Simulation summary

ScCuOTe (Pmm2), +3% equibiaxial strain in (001), other strain components zero; HSE; calculated bandgap 0.47 eV
LuTlPI (R3m), -3.6% (0001) biaxial strain; TASK; calculated bandgap 2.68 eV
RuPt (P-6m2), at 8 GPa; SCAN; calculated bandgap 0.00 eV
KLaTi₂O₆ (I-42m), uniaxial ε_[001] = +2%, ε⊥ = 0; GGA-PBE; calculated bandgap 2.03 eV
Ni3Hg2Ga (P4/mmm), +0.75% uniaxial strain along [110]; LDA; calculated bandgap 0.00 eV
M-type yttrium orthotantalate; GGA-PBE; calculated bandgap 3.96 eV; vs experiment: band gap = 5.0 eV (transmittance)
LiSbO₂ (Pmma); LDA (remark: doubtful: it relaxed to a cell whose proportions differ from the given one's by over 8%); calculated bandgap 0.99 eV
HfTiS4 (P-4m2), at 16 GPa; AM05; calculated bandgap 0.00 eV